Simulation summary

Calculations on CrO6V3 (C2) with PBE+U yield an a-axis length of 9.824 Å, a unit cell dimension b of 5.117 Å, a unit-cell edge length c of 8.851 Å and an interaxial angle β in the conventional cell of 107.4 degrees. With HSE, we obtain for BiFe2O6Sb (Cm) (biaxially strained by +2% in the (100) plane) a net magnetization of 1.00 Bohr magnetons per atom. Calculations on NaAgNb2O6 (R3) with mBJ (remark: doubtful) yield a me* of 1.09 m0. Calculations on PtSe4Zr (P2/m) with rVV10 yield a bulk elastic modulus of 38 GPa. With GGA-PBEsol, we obtain for GaMn (P4/mmm) (on the lattice of NiMn) a mean nearest-neighbour (NN) spacing of 2.476 Å and a mean bond length between the Ga site and its 12 nearest neighbours of 2.493 Å. With r²SCAN, we obtain for a 2D slab of ordered InSe0.5S0.5 (remark: doubtful) an ionization potential (IP) of 6.50 eV. With HSE, we obtain for HgSeSn2Te2 (P3m1) a calculated VBM–CBM gap of 0.00 eV. With PBE+U, we obtain for Ba3Al2SnO8 (Cm) a me* of 0.46 m0. With GGA-PBE, we obtain for CaF6MgRb2 (Fm-3m) (uniaxially strained by -1% along [001]) an E_strained − E_unstrained of 0.547 meV per atom and a σ (uniaxial, tension positive) of -0.993 GPa. With DFT-LDA, we obtain for Zn4SeO7 (F-43m) a polycrystalline shear modulus in the Voigt-Reuss-Hill approximation of 30.49 GPa, a modulus of elasticity (Hill average) of 85.53 GPa, an elastic modulus C11 of 162.2 GPa, an elastic modulus C12 of 138.3 GPa, an elastic modulus C44 of 55.98 GPa and a Poisson's ratio (Voigt–Reuss–Hill average) of 0.403. With GGA-PBE, we obtain for Ge2Sb2S2Te3 (Cm) a mean atomic volume of 30.4 Å³ per atom. As measured, SiO2 (C2/c) has a volume of 12.67 Å³/atom (298 K, diffraction). Calculations on moganite (SiO2) (C2/c) with SevenNet-0 (machine-learned potential) yield a mean atomic volume of 13.9 Å³ per atom. In the lab, unstrained WO3 (P21/c) shows an electron mass of 0.9 m_e (298 K, approximate value). Calculations on tetragonal tungsten(VI) oxide (P4/nmm) (-3% biaxial strain parallel to (001), zero out-of-plane strain) with GGA-PBEsol (remark: doubtful) yield a me* of 0.24 m0. When Bi2O2Se (I4/mmm) is measured, the formation enthalpy is -437.7 kJ/mol (298 K, temperature dependence of measured decomposition pressure). Calculations on Bi2O2Se (I4/mmm) with DFT-LDA yield a formation energy per atom of -0.98 eV/atom. With HSE06@PBE, we obtain for cotunnite-type magnesium hydride a calculated smallest direct gap of 4.392 eV. Calculations on GeSi9TaW4 (I4mm) (+1% biaxial strain parallel to (001), zero out-of-plane strain) with GGA-PBE yield an electronic DOS in a window of about ±0.4 eV centered on the Fermi energy of 0.203 states/eV per atom, an E_strained − E_unstrained of 4.204 meV per atom and an average in-plane stress (tensile positive) of 4.725 GPa.